First-principles data

formula & space group & method & remark & heat of formation [eV/atom] & experimental value \\
\hline
Li2B4O7 & I41cd & optB86b-vdW & - & -2.54 & formation enthalpy = -804 kcal/mol (298 K) \\
Cr$_2$HgSe$_4$ & Fd$\bar{3}$m, cubic & r²SCAN+D3 & D3 may have made this false & -0.73 & - \\
Na$_2$SiO$_3$ & Cmc2$_1$, orthorhombic & r²SCAN+D3 & - & -2.60 & formation enthalpy = -363 kcal/mol (298 K) \\
zinc-blende ZnS & F$\bar{4}$3m, cubic & RPBE & - & -0.78 & formation enthalpy = -206 kJ/mol (sphalerite, 298 K) \\
wurtzite AgI & - & BEEF-vdW & - & -0.28 & formation enthalpy = -62 kJ/mol, or -0.321 eV/atom (hexagonal, 298 K) \\
K$_2$Si$_2$O$_5$ & Cc, monoclinic & PET-MAD (a learned potential that was trained on r²SCAN), at its own relaxed structure and not DFT's & - & -2.75 & formation enthalpy = -2508.7 kJ/mol (monoclinic, 298 K) \\
marcasite-type FeSe$_2$ & - & optB88-vdW & - & -0.39 & formation enthalpy = -108.7 kJ/mol (powder, 298.15 K, assessed thermochemical data) \\
Mo$_3$Ni$_2$O$_8$ & P6$_3$mc, hexagonal & optB86b-vdW & - & -1.68 & - \\